orthorhombic perovskite magnesium metatitanate (Pnma, orthorhombic) was studied in PBEsol, where its formation energy from the elements equals -2.95 eV per atom. As measured, MgTiO3 (trigonal, R-3) has a formation enthalpy of -1572.6 kJ/mol, or -3.2598 eV/atom (298 K). CdSnS3 (R32) was studied in PBEsol (remark: without LO-TO splitting), where its highest optical phonon frequency at Γ equals 326 cm-1. Within PBE, SrAl2SnO6 (P4/mmm) is found to have a mass per unit volume of 5.571 g/cm³, a mean nearest-neighbour (NN) spacing of 2.017 Å, an a-axis length of 3.781 Å, a lattice constant c of 7.430 Å and a ⟨d⟩ from the Sn site to its 12 NNs of 2.582 Å. ordered Mg0.5Zn0.5Te (P3m1, trigonal) was studied in PBE, where its calculated smallest direct gap equals 1.545 eV. MgNaBO3 (C2/c, monoclinic) (-1% uniaxial strain along [100]) was studied in CHGNet 0.3.0 (machine-learned potential), where its volume equals 10.3 Å³/atom. In experiments on unstrained MgNaBO3 (C2/c), the volume is 10.02 Å³/atom (295 K, diffraction). Within rev-vdW-DF2, W2NbCN2 (Cm, monoclinic) (+0.75% biaxial strain in the (001) plane) is found to have a density of states N(E) averaged over approximately EF ± 0.2 eV of 0.311 states/eV per atom, an E_strain of 2.654 meV atom⁻¹ and a mean in-plane stress σ∥ (positive = tensile) of 5.294 GPa. Within PBEsol, InAl3O6 (R3) is found to have a mh* (harmonic average over directions) of 2.059 m_e, a Voigt–Reuss–Hill shear modulus of 116.6 GPa, a Young's modulus E in the Hill approximation of 296.0 GPa, a C11 of 407.7 GPa and a C12 of 160.4 GPa. Within HSEsol, BiTl2SbSe4 (C2/m, monoclinic) (remark: doubtful: the step to a band edge, which was taken from another method's bands, may not hold here) is found to have a calculated bandgap of 0.00 eV. Within PBE+D3(BJ), LiGaCl4 (C2/m) is found to have a mass per unit volume of 2.870 g/cm³, a mean nearest-neighbour (NN) spacing of 2.382 Å, an a-axis length of 11.87 Å, a cell length b of 3.555 Å, a lattice constant c of 6.117 Å and a conventional unit cell angle β of 101.5 degrees. Within LDA, Hf3Zr3AlSn (R-3) (remark: doubtful: it includes the strain energy of another functional's geometry) is found to have a formation energy from the elements of -0.27 eV per atom. TlSbO2 (P4mm, tetragonal) (-1.5% biaxial strain in the (001) plane) was studied in MACE-MPA-0+D3(BJ) (machine-learned potential) (remark: doubtful: it relaxed to a cell whose proportions differ from the given one's by over 8%), where its E_strain equals 3.129 meV atom⁻¹ and its mean in-plane stress σ∥ (positive = tensile) equals -1.675 GPa. CdZnSeTe (P3m1) was studied in PBEsol, where its volume equals 28.1 Å³/atom. the Ni-Ag-Cu-Al compound Ni3Ag2Cu3Al4 (P3m1, trigonal) was studied in PBEsol, where its mass per unit volume equals 7.392 g/cm³, its mean nearest-neighbour (NN) spacing equals 2.449 Å, its a-axis length equals 4.120 Å, its lattice constant c equals 10.55 Å and its average Al-site bond length (first coordination sphere) equals 2.719 Å. Ba3SrNb2O9 (P63/mmc) was studied in HSE06@PBE, where its calculated bandgap equals 5.32 eV. Ca3GeS (Pm-3m, cubic) was studied in r²SCAN+SOC (remark: doubtful: it includes the strain energy of another functional's geometry), where its formation energy from the elements equals -1.10 eV per atom. Within SevenNet-l3i5 (machine-learned potential), W3FeB8 (P3m1) is found to have a formation energy from the elements of -0.31 eV per atom. γ-titanium monoaluminide (P4/mmm, tetragonal) (at 9 GPa) was studied in PET-OMAD-S (machine-learned potential) (remark: without LO-TO splitting), where its highest optical phonon frequency at Γ equals 354 cm-1. A 2D sheet of HAlO2 (+1.2% uniaxial strain in its plane, at right angles to a shortest lattice vector) was studied in r²SCAN+D4 (remark: doubtful: the differences between the cells may be largely numerical noise or rounding), where its electron effective mass equals 0.68 m_e. Hf3S3Te2Se (P31m, trigonal) (-1% uniaxial strain along [11-20]) was studied in rev-vdW-DF2 (remark: doubtful), where its density of states N(E) averaged over approximately EF ± 0.2 eV equals 0.108 states/eV per atom. Within vdW-DF, LiAsCr4O8 (I-4m2) (+1% biaxial strain in the (001) plane) is found to have a maximum spin magnetic moment on a single atom of 2.672 Bohr magnetons. A 2D sheet of MoSSe was studied in HSEsol, where its calculated smallest direct gap equals 2.100 eV. rhombohedral AgBiSe2 (R-3m) (+3.6% uniaxial strain along [11-20]) was studied in PBEsol, where its mean lateral strain ε_lat equals -1.359 %. the Nb-Co compound NbCo2 (Fd-3m, cubic) was studied in LDA, where its density of states N(E) averaged over approximately EF ± 0.2 eV equals 1.556 states/eV per atom. Zr2CB (P4/mmm, tetragonal) was studied in revPBE, where its density of states N(E) averaged over approximately EF ± 0.2 eV equals 0.354 states/eV per atom and its avg. Fermi velocity vF equals 6.840 10⁵ m/s.